Simulation summary

crystal, symmetry, case, method, remark, result, observed
BaCa₂NP, P4/mmm, P = 1.5 GPa, PET-OMAD-S (machine-learned potential), -, average volume per atom 23.3 Å3/atom, -
O₆Si₂Sn, C222, biaxially strained by +1.2% in the (001) plane, r2SCAN meta-GGA, -, average electron effective mass 0.62 m_e, -
H8NC3Cl, P21/c, +2.4% uniaxial strain along [010], GGA-PBEsol, without LO-TO splitting, highest phonon wavenumber at q = 0 (without LO–TO splitting) 3001 cm⁻¹, -
Ga4AlBAs6, P3m1, on the lattice of Ga4AlBP6, r2SCAN meta-GGA, -, B0 130 GPa, -
Ni3Pt4Cu, P4/mmm, -, GAM, -, electronic DOS in a window of about ±0.2 eV centered on the Fermi energy 1.337 states/eV per atom; spin polarization near EF -69.50 %; largest local spin magnetic moment μ_spin 0.899 μB, -
Ba₂CoO₆Os, Fm3̄m, -, BEEF-vdW, not the ground state, electronic DOS in a window of about ±0.2 eV centered on the Fermi energy 0.941 states/eV per atom; spin polarization near EF 18.08 %; largest local spin magnetic moment μ_spin 2.579 μB, -
FeNi₃V₂, P4/mmm, -, GGA-PBEsol, -, formation enthalpy -0.15 eV/atom, -
BiO₆PPb, P312, -, HSE06 hybrid DFT, -, calculated band gap Eg 2.17 eV, -
Al₈Fe₆IrNi, I4/mmm, -, PET-OMat-S (machine-learned potential), -, formation enthalpy -0.45 eV/atom, -
MgZn2Hg2Te5, Imm2, -, PET-OMat-S (machine-learned potential), -, average volume per atom 33.3 Å3/atom, -
Au3NbS3Se, R3m, -, r2SCAN meta-GGA, -, average volume per atom 26.2 Å3/atom, -
TiZr₈, P6/mmm, -, HSE06 hybrid DFT, doubtful: it includes the strain energy of another functional's geometry, formation enthalpy 0.03 eV/atom, -
phosphorus, Pa3̄, -, vdW-DF3-opt2, -, calculated band gap Eg 0.92 eV, "P (orthorhombic layered black phosphorus, Cmce): band gap 0.3 eV (electrical measurements)"
Sr₄Te₃, R3̄m, -2.4% uniaxial deformation along [11̄00], r2SCAN meta-GGA, -, average volume per atom 41.0 Å3/atom, -
silicon tetrafluoride, I4̄3m, P = 2 GPa, r²SCAN+D3(BJ), doubtful, cell parameter a 5.048 Å, -
CuLaNiSi₂, P4/nmm, -, GGA-PBEsol, -, formation enthalpy -0.75 eV/atom, -
Ag₄AlGa₃Te₈, P1, -, GGA-PBEsol, -, orientationally averaged effective hole mass (harmonic average) 0.628 m_e, -
SrIr3Al2, P6/mmm, -, r2SCAN meta-GGA, -, crystallographic density Dx 11.27 g/cc; average nearest-neighbor distance 2.643 Å; cell parameter a 5.631 Å; c 3.854 Å; average nearest-neighbor distance at the 6-coordinate Al site 2.521 Å, -
Hf3Se2Te4, P-3m1, -, DFT-LDA, -, electronic DOS in a window of about ±0.2 eV centered on the Fermi energy 0.290 states/eV per atom, -
KLaFeCl6, P312, -, WC, doubtful: it includes the strain energy of another functional's geometry, formation enthalpy -1.92 eV/atom, -
CoGaAl2, Cmcm, -, WC, -, electronic DOS in a window of about ±0.2 eV centered on the Fermi energy 0.385 states/eV per atom, -
MnSe₈Ti₄, C2/m, -, HSE06 hybrid DFT, doubtful, magnetic moment per atom 0.23 μ_B/atom, -
Co2Ag2Ir3, Cm, +0.8% biaxial strain in the (001) plane, r2SCAN meta-GGA, -, electronic DOS in a window of about ±0.2 eV centered on the Fermi energy 0.775 states/eV per atom; spin polarization near EF -36.93 %; largest local spin magnetic moment μ_spin 2.151 μB, -
alpha-rhombohedral boron, -, biaxially strained by +0.8% in the (112̄0) plane, HSE06 hybrid DFT, doubtful, average electron effective mass 0.65 m_e, "unstrained B (β-rhombohedral, R-3m): electron mass 4.5 m_e"